At the GGA-PBEsol level, orthorhombic CrGaF₅ (Immm) (under biaxial strain of +1.5% in the (010) plane) shows a lattice parameter a of 3.804 angstrom, a b-axis length of 6.219 angstrom, a lattice constant c of 7.757 angstrom, a crystal density of 3.922 g/cc, an average nearest-neighbour interatomic distance of 1.911 angstrom and a smallest first-neighbour distance of gallium of 1.892 angstrom.
According to r²SCAN, ZrTa3Nb4N8 (P3m1) (at 9 GPa) has a lattice parameter a of 2.959 angstrom, a lattice constant c of 22.20 angstrom, a crystal density of 11.03 g/cc, an average nearest-neighbour interatomic distance of 2.189 angstrom, a smallest first-neighbour distance of niobium of 2.160 angstrom and a distance from Nb to its farthest first-shell neighbor of 2.212 angstrom.
According to GGA-PBE, trigonal GaBNP (P3m1) (pressure: 10 GPa) has a lattice parameter a of 3.145 angstrom, a lattice constant c of 5.303 angstrom, a crystal density of 4.589 g/cc, an average nearest-neighbour interatomic distance of 1.758 angstrom, a smallest first-neighbour distance of boron of 1.566 angstrom and a distance from B to its farthest first-shell neighbor of 1.566 angstrom.
At the r²SCAN level, cubic BaSrHfTiO₆ (F-43m) shows a lattice parameter a of 8.088 angstrom, a crystal density of 6.871 g/cc and an average nearest-neighbour interatomic distance of 2.162 angstrom.
According to GGA-PBEsol, hexagonal Cu₄In (P-6m2) has a lattice parameter a of 2.783 angstrom, a lattice constant c of 20.48 angstrom, a crystal density of 8.919 g/cc and an average nearest-neighbour interatomic distance of 2.576 angstrom.
According to GGA-PBEsol, orthorhombic PtCdGa₄Bi₄ (C222) (pressure: 4.5 GPa) (remark: doubtful: the k-mesh, or the interpolation on it, may be too coarse) has a lattice parameter a of 6.441 angstrom and a lattice constant c of 6.203 angstrom.
At the GGA-PBEsol level, rhombohedral Cd₂PI (R3m) (uniaxial [1-100] strain of +3%) shows a lattice parameter a of 4.423 angstrom, a lattice constant c of 22.49 angstrom, a crystal density of 5.118 g/cc, an average nearest-neighbour interatomic distance of 2.590 angstrom, a smallest first-neighbour distance of phosphorus of 2.437 angstrom and a distance from P to its farthest first-shell neighbor of 2.536 angstrom.
According to GGA-PBEsol, GeSi5 (I-4m2) (-1.5% biaxial strain in the (110) plane) has a lattice parameter a of 3.870 angstrom, a lattice constant c of 16.17 angstrom, a crystal density of 2.923 g/cc, an average nearest-neighbour interatomic distance of 2.351 angstrom, a smallest first-neighbour distance of germanium of 2.381 angstrom and a distance from Ge to its farthest first-shell neighbor of 2.381 angstrom.
At the PBE+U level, hexagonal Eu₂Fe₁₂As₄P₃ (P-6) shows a lattice parameter a of 9.465 angstrom and a lattice constant c of 3.681 angstrom.
At the r²SCAN level, Pb5Ge11 (P3m1) shows a lattice parameter a of 4.283 angstrom, a lattice constant c of 28.47 angstrom, a crystal density of 6.737 g/cc, an average nearest-neighbour interatomic distance of 2.585 angstrom, a smallest first-neighbour distance of lead of 2.676 angstrom and a distance from Pb to its farthest first-shell neighbor of 2.750 angstrom.
At the GGA-PBEsol level, cubic TiC shows a lattice parameter a of 4.295 angstrom, a crystal density of 5.021 g/cc and an average nearest-neighbour interatomic distance of 2.147 angstrom. When it is measured, a = 4.32 Å and the density is 4.93 g/cm³ (fcc).
According to GGA-PBEsol, monoclinic Ba₂LaSbO₆ (C2/m) (pressure: 3 GPa) has a lattice parameter a of 10.44 angstrom, a b-axis length of 6.021 angstrom, a lattice constant c of 6.101 angstrom, a crystal density of 6.696 g/cc, an average nearest-neighbour interatomic distance of 2.174 angstrom and a smallest first-neighbour distance of lanthanum of 2.325 angstrom.
According to r²SCAN, tetragonal CaMgNF (I-4m2) has a lattice parameter a of 4.625 angstrom, a lattice constant c of 10.03 angstrom, a crystal density of 3.017 g/cc and an average nearest-neighbour interatomic distance of 2.248 angstrom.
At the GGA-PBEsol level, tetragonal GeO₂ (uniaxial [001] strain of -1.2%) shows a lattice parameter a of 4.445 angstrom, a lattice constant c of 2.852 angstrom, a crystal density of 6.165 g/cc, an average nearest-neighbour interatomic distance of 1.875 angstrom, a smallest first-neighbour distance of oxygen of 1.875 angstrom and a distance from O to its farthest first-shell neighbor of 1.926 angstrom. Measurements on unstrained GeO2 (tetragonal, P42/mnm) find a = 4.404, c = 2.858 Å and a density of 6.239 g/cm³ (298 K).
At the GGA-PBE level, CdZn3O4 (Cm) (at 8 GPa) shows a lattice parameter a of 12.12 angstrom, a b-axis length of 3.293 angstrom, a lattice constant c of 5.725 angstrom, a crystal density of 6.096 g/cc, an average nearest-neighbour interatomic distance of 1.988 angstrom and a smallest first-neighbour distance of zinc of 1.945 angstrom.
According to GGA-PBE, monoclinic ordered Ge₀.₁₈₇₅Si₀.₈₁₂₅ (Cm) (uniaxial [100] strain of -2%) has a lattice parameter a of 25.11 angstrom, a b-axis length of 3.923 angstrom, a lattice constant c of 6.783 angstrom, a crystal density of 2.908 g/cc, an average nearest-neighbour interatomic distance of 2.362 angstrom and a smallest first-neighbour distance of silicon of 2.346 angstrom.
According to LDA, rhombohedral Ni₂Al₅ (R-3m) (under biaxial strain of +1.6% in the (0001) plane) has a lattice parameter a of 2.835 angstrom, a lattice constant c of 42.02 angstrom, a crystal density of 4.296 g/cc, an average nearest-neighbour interatomic distance of 2.476 angstrom, a smallest first-neighbour distance of nickel of 2.416 angstrom and a distance from Ni to its farthest first-shell neighbor of 2.435 angstrom.
At the rev-vdW-DF2 level, AlBN2 (P-6m2) shows a lattice parameter a of 2.883 angstrom, a lattice constant c of 6.264 angstrom, a crystal density of 2.423 g/cc and an average nearest-neighbour interatomic distance of 1.665 angstrom.
According to PBE+U, hexagonal GdIr₃B₄ (P6₃/m) has a lattice parameter a of 7.758 angstrom and a lattice constant c of 3.560 angstrom.
At the GGA-PBE level, tetragonal Pb₂ZrSnO₆ (P4/mmm) shows a lattice parameter a of 4.172 angstrom, a lattice constant c of 8.257 angstrom, a crystal density of 8.323 g/cc and an average nearest-neighbour interatomic distance of 2.237 angstrom.
According to GGA-PBE, orthorhombic Fe₂OF₃ (Cmcm) (under biaxial strain of -1% in the (001) plane) (remark: not the ground state) has a lattice parameter a of 7.003 angstrom, a b-axis length of 6.572 angstrom, a lattice constant c of 6.236 angstrom, a crystal density of 4.274 g/cc, an average nearest-neighbour interatomic distance of 1.996 angstrom and a smallest first-neighbour distance of iron of 1.890 angstrom.
At the r2SCAN+D3(BJ) level, demicheleite-(Cl) (BiSCl) (under biaxial strain of +0.5% in the (001) plane) shows a lattice parameter a of 7.848 angstrom, a b-axis length of 4.008 angstrom, a lattice constant c of 9.845 angstrom, a crystal density of 5.931 g/cc, an average nearest-neighbour interatomic distance of 2.709 angstrom and a smallest first-neighbour distance of chlorine of 2.906 angstrom. When BiSCl (Pnma) is measured, a = 7.75, b = 3.994, c = 9.976 Å (powder X-ray diffraction, on the paper's own axes). When unstrained BiSCl (Pnma) is measured, the density is 6.04 g/cm³ (298 K, X-ray).
At the GGA-PBEsol level, orthorhombic NbW₅ (Cmmm) (pressure: 6 GPa) shows a lattice parameter a of 3.147 angstrom, a b-axis length of 4.452 angstrom, a lattice constant c of 13.39 angstrom, a crystal density of 17.92 g/cc, an average nearest-neighbour interatomic distance of 2.709 angstrom and a smallest first-neighbour distance of tungsten of 2.704 angstrom.
According to GGA-PBE, trigonal Li₆In₅Al (P3m1) has a lattice parameter a of 4.815 angstrom, a lattice constant c of 11.72 angstrom, a crystal density of 4.538 g/cc and an average nearest-neighbour interatomic distance of 2.882 angstrom.